With PBEsol+D3, we obtain for Al4As3P (P-43m) an average volume per atom of 22 Å^3/atom.
Calculations on a neutral missing Hf atom in tetragonal HfZr<sub>2</sub>TiO<sub>8</sub> (I-4, tetragonal) (48-atom supercell, elemental reference states) with LDA yield a formation energy of 17.6 eV.
Calculations on the (110) surface of NiH (Fm-3m) (21.1 Å film) with PET-OMat-S (machine-learned potential) yield a surface energy σ of 1.5 J/m².
Calculations on a (110) slab of tetragonal TiAgAl<sub>2</sub> (P4/mmm, tetragonal) (slab thickness = 4.1 Å) with r2SCAN+D3(BJ)-ATM yield a workfunction of 4.1 eV.
Calculations on Sn2SiGe5 (Ima2) with PBE yield an average DOS within approximately ±0.4 eV of the Fermi level of 0.099 states/eV per atom and a ΔH<sub>mix</sub> relative to Sn<sub>3</sub>Ge<sub>5</sub> (Amm2) and Si<sub>3</sub>Ge<sub>5</sub> (Amm2) of 29.57 meV atom⁻¹.
Calculations on a neutral C antisite on the Si site (site 2 of 3) in trigonal HfSiC<sub>2</sub> (P3m1, trigonal) (36-atom supercell, elemental reference states) with PBE yield a formation energy of 5.0 eV.
Calculations on a (001) slab of tetragonal TiNbN<sub>2</sub> (I4<sub>1</sub>/amd, tetragonal) (slab thickness = 10.7 Å) with optB86b-vdW yield a calculated electronic band gap of 0.0 eV.
Calculations on a neutral Zn antisite on the Mg site (site 2 of 2) in rhombohedral Mg<sub>3</sub>ZnO<sub>4</sub> (R-3m, rhombohedral) (cell size N<sub>atoms</sub> = 32) with AM05 yield a calculated largest eigenvalue gap in the neighborhood of the Fermi level of 3.179 eV and a calculated gap between the highest occupied and lowest unoccupied levels of 3.179 eV.
Calculations on a (111) slab of silicon (Si) (12.6 Å slab, dangling bonds saturated with H) with SCAN yield an ionization energy of 5.0 eV.
Calculations on Pd substituting for Ni (site 1 of 3) in Co2PtNi3Si6 (Pm) (16.7% Pd) with PBE yield a length of lattice vector a of 5.724 angstrom, a length of lattice vector b of 3.268 angstrom, a unit-cell edge length c of 7.928 angstrom, a mean distance between the dopant and its 11 nearest neighbours of 2.681 angstrom and a relative change in mean atomic volume of 1.925 %.
Calculations on In2SeS (R3m) with PET-OMAD-S+D3(BJ) (machine-learned potential) yield a G<sub>H</sub> of 19.14 GPa, a Young's modulus (Voigt–Reuss–Hill average) of 48.80 GPa, a stiffness matrix element C11 of 75.15 GPa, a stiffness matrix element C12 of 26.66 GPa, a stiffness matrix element C13 of 17.41 GPa and a stiffness matrix element C33 of 57.16 GPa.
With LDA, we obtain for Fe2SeTe (Pmmn) (remark: doubtful: it includes the strain energy of another functional's geometry) a ΔH<sub>f</sub> of -0.1 eV atom⁻¹.
Calculations on a (10-10) slab of hexagonal MoRuP (P-62m, hexagonal) (slab thickness = 10.5 Å) with PBE yield a surface energy σ of 2.5 J/m².
Calculations on a (110) slab of monoclinic LiAsSe<sub>2</sub> (C2/m, monoclinic) (slab thickness = 16.3 Å) with optB86b-vdW yield an electron affinity (EA) of 4.9 eV.
Calculations on a 2D slab of InSbTeSe<sub>2</sub> with r2SCAN (remark: doubtful) yield an ionization energy of 5.1 eV.
Calculations on monoclinic TaW (P2/m, monoclinic) with PBE yield a length of lattice vector a of 2.826 angstrom, a length of lattice vector b of 4.584 angstrom, a unit-cell edge length c of 7.909 angstrom, a theoretical density of 17.74 g/cm3, an average distance from each atom to its closest neighbor of 2.751 angstrom and a β angle of the conventional unit cell of 90.64 deg.
With LDA, we obtain for a 2D slab of orthorhombic GeAsSe (Pnna, orthorhombic) (1-layer-thick film) an ionization energy of 5.6 eV.
Calculations on a (110) surface slab of potassium chloride (KCl) (approximately 8 Å thick) with PBEsol yield an ionization energy of 5.5 eV.
Calculations on rhombohedral gallium(III) sulfide (Ga<sub>2</sub>S<sub>3</sub>) (R-3c, rhombohedral) with r2SCAN yield a ΔH<sub>f</sub> of -0.7 eV atom⁻¹. Measurements on Ga2S3 (Cc) find a formation enthalpy of -516 kJ/mol (298 K, thermochemical tables).
Calculations on monoclinic Sn<sub>2</sub>S<sub>3</sub>Se (C2/m, monoclinic) with LDA yield a calculated direct band gap of 0.955 eV.
Calculations on orthorhombic Cd<sub>2</sub>Zn<sub>2</sub>SeS<sub>3</sub> (Fmm2, orthorhombic) with PET-OMat-S (machine-learned potential) yield an aggregate shear-wave velocity V<sub>S</sub> of 2.261 km/s and a Debye temperature Θ<sub>D</sub> from the average sound velocity of 261.7 K.
Calculations on rhombohedral Zr<sub>3</sub>Si<sub>3</sub>N<sub>8</sub> (R3, rhombohedral) with PET-OMat-S (machine-learned potential) yield a stiffness matrix element C44 of 79.96 GPa, an ω<sub>max</sub>(Γ) of the simulation cell of 890.2 cm^-1, a Poisson's ratio (Hill) of 0.288, a polycrystalline longitudinal sound velocity of 7.289 km/s, an aggregate shear-wave velocity V<sub>S</sub> of 3.979 km/s and a Debye temperature Θ<sub>D</sub> from the average sound velocity of 576.4 K.
Calculations on hexagonal ZrFe<sub>6</sub>Si<sub>6</sub> (P6/mmm, hexagonal) with LDA (remark: not the ground state) yield an average DOS within approximately ±0.4 eV of the Fermi level of 0.943 states/eV per atom, a spin polarization near the Fermi level of -42.93 % and a largest local magnetic moment (spin contribution) of 1.037 μB.
Calculations on the (100) surface of IrO2 (P42/mnm) (6.7 Å film) with PBEsol yield an average distance from each atom to its closest neighbor of 1.951 angstrom, a height difference between the highest and lowest nuclei in the film of 6.514 angstrom and a shortest nearest-neighbor distance of 1.947 angstrom.
Calculations on a (11-20) slab of rhombohedral In<sub>4</sub>GaSb<sub>5</sub> (R3m, rhombohedral) (slab thickness = 7.0 Å) with r2SCAN yield an ionization energy of 4.8 eV.
Calculations on a (110) slab of thortveitite-type indium germanate (C2/m, monoclinic) (slab thickness = 5.2 Å) with MACE-MPA-0 (machine-learned potential) yield a surface energy σ of 0.8 J/m².
Calculations on the (11-20) surface of ZnHgSeTe (R3m) (4.3 Å film) with PBEsol yield an ionization energy of 5.4 eV.
With HSE06@PBE, we obtain for orthorhombic niobium pentoxide (Nb<sub>2</sub>O<sub>5</sub>) (Pbam, orthorhombic) a calculated largest eigenvalue gap in the neighborhood of the Fermi level of 4.525 eV and a calculated gap between the highest occupied and lowest unoccupied levels of 4.525 eV. As measured, Nb2O5 (phase not stated) has a band gap of 3.4 eV (n-type).
With PBEsol, we obtain for the (001) surface of Cd3SSe2 (Immm) (5.9 Å film) a surface energy σ of 0.6 J/m².
With PBE+D3(BJ), we obtain for substitutional Te on the P site (site 2 of 3) in tetragonal In<sub>5</sub>AlP<sub>6</sub> (P-4m2, tetragonal) (on 1 of 12 sublattice sites) (remark: doubtful: it includes the strain energy of another functional's geometry) a substitutional energy of 1.0 eV.
Calculations on a (001) slab of vanadium dioxide(R) (slab thickness = 7.0 Å) with PBE yield an average DOS within approximately ±0.2 eV of the Fermi level of 0.447 states/eV per atom, a spin polarization near the Fermi level of 90.68 % and a largest local magnetic moment (spin contribution) of 0.936 μB.
With PBE+D3(BJ), we obtain for Be2CdZnTe2Se2 (Cm) a ΔH<sub>mix</sub> relative to Be<sub>2</sub>CdZnTe<sub>4</sub> (Cm) and Be<sub>2</sub>CdZnSe<sub>4</sub> (Cm) of 24.03 meV atom⁻¹.